When magnesium selenide (Pm-3n, No. 223) is calculated with r2SCAN+rVV10, the bulk elastic modulus is 40 GPa. In the lab, MgSe (Fm-3m) shows a bulk modulus of 62.8 GPa (powder, energy-dispersive X-ray diffraction under pressure).